Computed values

orthorhombic Ba₂ScAlSe₅ (space group Cmc2₁) (T/K = 600) was studied in r²SCAN+rVV10, where its median free path (heat carriers) equals 10 nm, its median speed (heat carriers) equals 1.8 km/s and its median lifetime (heat carriers) equals 5.1 ps.
Within HSE06 + SOC, electrons in MgHg2CdTe4 (space group I-42m) is found to have a highest power factor over relaxation time (with a coefficient of at least 100 microvolt per K, 600 K) of 3.0 ×10¹⁰ W/(m K² s) and a highest power factor over relaxation time (with a coefficient of at least 100 microvolt per K, 900 K) of 5.8 ×10¹⁰ W/(m K² s).
trigonal RbInW₂O₈ (space group P3̄m1) was studied in DFT-r2SCAN, where its energy above hull equals 18 meV/atom, its cohesive energy equals 5.73 eV/atom, its density equals 5.10 g/cm³ and its formation energy with spin-orbit coupling equals -2.239 eV/atom.
Within DFT-r2SCAN, monoclinic Ag₂In₂GeS₆ (space group Cc) (remark: signs depend on the cell's orientation) is found to have a Pockels coefficient (r11) of -2.49 pm/V, a Pockels coefficient (r42) of -2.01 pm/V, a Pockels coefficient (r53) of 1.48 pm/V, a Pockels coefficient (r31) of 1.30 pm/V, a Pockels coefficient (r23) of -1.20 pm/V and a Pockels coefficient (r13) of -0.99 pm/V.
rutile tin dioxide was studied in r²SCAN + SOC, where its undoped Seebeck coefficient (a, 900 K) equals -782 μV/K and its undoped Seebeck coefficient (c, 900 K) equals -871 μV/K.
Within r²SCAN + SOC, rhombohedral ErHCl (space group R3̄m) (remark: The undoped crystal's own electrons and holes change the coefficient by 10 μV/K or more up to 10²⁰ per cm³ at 300 K, up to 10²⁰ at 600 K and up to 10²¹ at 900 K, and the second set's often at heavier doping and lower temperature too. Those values, of which some even have their sign reversed, hang on the overlap, and on giving electrons and holes the same relaxation time. r2SCAN can close a real gap. In the DFT code and without spin-orbit coupling, HSE06 gives these bands no gap) is found to have a undoped Seebeck coefficient with scattering by density of states (300 K) of 46 μV/K, a undoped Seebeck coefficient with scattering by density of states (600 K) of 89 μV/K and a undoped Seebeck coefficient with scattering by density of states (900 K) of 87 μV/K.
tetragonal La₃Ge₆N₁₁ (space group P4bm) was studied in DFT-r2SCAN (remark: signs depend on the cell's orientation), where its piezoelectric strain coefficient (d15) equals -9.7 pC/N, its piezoelectric strain coefficient (d31) equals -0.6 pC/N and its piezoelectric strain coefficient (d33) equals -5.6 pC/N.
Within HSE06 + SOC, p-type transport in tetragonal SrTiN₂ (space group P4/nmm) is found to have a Seebeck coefficient at 300 K (doping 1e+18 per cm³) of 616 μV/K, a Seebeck coefficient at 300 K (doping 1e+19 per cm³) of 420 μV/K, a Seebeck coefficient at 300 K (doping 1e+20 per cm³) of 240 μV/K and a Seebeck coefficient at 300 K (doping 1e+21 per cm³) of 87 μV/K.
Within r²SCAN+rVV10 and r²SCAN, rhombohedral MgAs₂Te₄ (space group R3̄m) is found to have a strongest infrared line of 57 cm-1, a strongest infrared line's intensity of 3248 km/mol, a total infrared intensity of 6611 km/mol and a highest polar longitudinal frequency of 262 cm-1.
monoclinic Pd₂P₂O₇ (palladium pyrophosphate) (space group C2/c) was studied in DFT-r2SCAN (remark: without LO-TO splitting), where its top optical phonon equals 1180 cm-1.
Within HSE06 + SOC, p-type transport in monoclinic Pb₃TiO₅ (space group P2₁) is found to have a Seebeck coefficient at 900 K (doping 1e+18 per cm³) of 685 μV/K, a Seebeck coefficient at 900 K (doping 1e+19 per cm³) of 487 μV/K, a Seebeck coefficient at 900 K (doping 1e+20 per cm³) of 292 μV/K and a Seebeck coefficient at 900 K (doping 1e+21 per cm³) of 121 μV/K.
Within DFT-r2SCAN, monoclinic Ca₂GaVO₆ (space group P2₁/c) (T/K = 300) is found to have a lattice thermal conductivity within one 100 nm grain (a) of 3.5 W/(m K), a lattice thermal conductivity within one 100 nm grain (b) of 3.4 W/(m K) and a lattice thermal conductivity within one 100 nm grain (c) of 3.6 W/(m K).
Within HSE06 + SOC, electrons in CuCd2InS4 (space group I-42m) is found to have a Seebeck coefficient at 300 K (doping 1e+18 per cm³) of -260 μV/K, a Seebeck coefficient at 300 K (doping 1e+19 per cm³) of -99 μV/K and a Seebeck coefficient at 300 K (doping 1e+20 per cm³) of -27 μV/K.
Within HSE06 + SOC, conduction-band electrons in cubic Ca₆TiO₈ (space group Fm3̄m) is found to have a Seebeck coefficient at 600 K (doping 1e+18 per cm³) of -750 μV/K, a Seebeck coefficient at 600 K (doping 1e+19 per cm³) of -552 μV/K, a Seebeck coefficient at 600 K (doping 1e+20 per cm³) of -356 μV/K and a Seebeck coefficient at 600 K (doping 1e+21 per cm³) of -171 μV/K.
Within r²SCAN+U and HSE06, monoclinic Ca₅Co₂Sc₂O₁₂ (space group C2) is found to have a highest polar longitudinal frequency of 690 cm-1.
monoclinic Sb₃AsS₆ (space group P2₁/m) was studied in r²SCAN+rVV10, where its percent change of axes for 1 percent of volume (a) equals 0.29, its percent change of axes for 1 percent of volume (b) equals 0.11 and its percent change of axes for 1 percent of volume (c) equals 0.65.
Within DFT-r2SCAN, tetragonal DyRu₂Ge₂ (space group I4/mmm) is found to have a highest mode slope of 2.8 cm-1/GPa, a highest mode Gruneisen parameter of 1.38, a least Gruneisen parameter of modes from 50 cm-1 of 0.5 and a bulk modulus of 148 GPa.
Within DFT-r2SCAN, Mg2Nb2O7 (space group P-1) is found to have a nearest neighbours (Nb–O) of 1.83 Å and a nearest neighbours (Mg–O) of 1.97 Å.
Within r²SCAN + SOC, monoclinic Ag₄CdSi₂S₇ (space group Cc) is found to have a undoped conductivity over relaxation time (900 K) of 0.00018 ×10¹⁸ per Ω m s.
Tl-1212 TlSr₂YCu₂O₇ was studied in DFT-r2SCAN, where its nearest neighbours (Cu–O) equals 1.90 Å, its nearest neighbours (Tl–O) equals 2.08 Å, its nearest neighbours (Y–O) equals 2.39 Å and its nearest neighbours (Sr–O) equals 2.49 Å.
hexagonal Zn₂Ti₃O₈ (space group P6₃mc) was studied in DFT-r2SCAN (remark: has imaginary modes), where its electronic permittivity equals 5.25, its refractive index equals 2.29, its birefringence equals 0.384, its reflectance below the gap equals 0.154, its electronic polarisability equals 19.8 Å³ per formula unit and its highest polar longitudinal frequency equals 737 cm-1.
Within DFT-r2SCAN, beta-potassium sulphate is found to have a mean on site force constant (K) of 42 N/m, a mean on site force constant (S) of 1238 N/m and a mean on site force constant (O) of 345 N/m.
Within DFT-r2SCAN, hexagonal Ca₂Sn₃O₈ (space group P6₃mc) is found to have a highest phonon frequency of 662 cm-1, a highest longitudinal phonon frequency at gamma of 662 cm-1, a mean phonon frequency of 351 cm-1, a Debye temperature of the mean phonon frequency of 674 K, a widest phonon gap of 16 cm-1 and a zero point energy of 65.3 meV/atom.
Within r²SCAN + SOC, conduction-band electrons in tetragonal CsK₂PdF₅ (space group P4/mbm) (remark: The electrons are so heavy that they may hop rather than move in bands, which the calculation assumes) is found to have a Seebeck coefficient at 900 K (doping 1e+18 per cm³) of -810 μV/K, a Seebeck coefficient at 900 K (doping 1e+19 per cm³) of -612 μV/K, a Seebeck coefficient at 900 K (doping 1e+20 per cm³) of -412 μV/K and a Seebeck coefficient at 900 K (doping 1e+21 per cm³) of -207 μV/K.
Within r²SCAN+rVV10, tetragonal Ta₂Te (space group P4/nmm) is found to have a highest mode slope of 1.9 cm-1/GPa, a highest mode Gruneisen parameter of 0.62, a least Gruneisen parameter of modes from 50 cm-1 of 0.46 and a bulk modulus of 61 GPa.
Within DFT-r2SCAN, tetragonal Pb₃O₄ (lead(II,IV) oxide) (space group P4₂/mbc) is found to have an electronic permittivity of 5.26, an ionic permittivity of 10.4, a refractive index of 2.29, a birefringence of 0.030, a reflectance below the gap of 0.154 and an electronic polarisability of 18.4 Å³ per formula unit. Experiment gives it a refractive index of 2.42 (at 671 nm, mineralogical index in lithium light) and a size of the birefringence of 0.01 (tetragonal, at 589 nm).
Within r²SCAN + SOC, conduction-band electrons in α-BaCu₂S₂ is found to have a highest power factor over relaxation time (300 K) of 12 ×10¹⁰ W/(m K² s), a highest power factor over relaxation time (600 K) of 26 ×10¹⁰ W/(m K² s) and a highest power factor over relaxation time (900 K) of 37 ×10¹⁰ W/(m K² s).
orthorhombic BaLa₂Cr₂TiO₉ (space group Cmmm) was studied in r²SCAN+U and HSE06, where its strongest infrared line equals 337 cm-1, its strongest infrared line's intensity equals 2727 km/mol, its total infrared intensity equals 19532 km/mol and its highest polar longitudinal frequency equals 756 cm-1.
Within DFT-r2SCAN, tetragonal Li₂CaSiO₄ (lithium calcium silicate) (space group I4̄2m) is found to have a highest polar longitudinal frequency of 1002 cm-1.
P-type transport in rhombohedral TlHoS₂ (space group R3̄m) was studied in r²SCAN + SOC, where its Seebeck coefficient at 300 K (doping 1e+18 per cm³) equals 376 μV/K, its Seebeck coefficient at 300 K (doping 1e+19 per cm³) equals 188 μV/K and its Seebeck coefficient at 300 K (doping 1e+20 per cm³) equals 58 μV/K.
orthorhombic Na₅CaBr₇ (space group Cmcm) was studied in r²SCAN+rVV10, where its highest phonon frequency equals 232 cm-1, its highest longitudinal phonon frequency at gamma equals 232 cm-1, its mean phonon frequency equals 119 cm-1, its Debye temperature of the mean phonon frequency equals 228 K, its widest phonon gap equals 0 cm-1 and its zero point energy equals 22.1 meV/atom.
hexagonal MnSe (manganese selenide) (space group P6₃mc) was studied in r²SCAN and HSE06, where its elastic constant (C11) equals 70.9 GPa, its elastic constant (C12) equals 42.8 GPa, its elastic constant (C13) equals 40.3 GPa, its elastic constant (C33) equals 82.8 GPa and its elastic constant (C44) equals 12.5 GPa.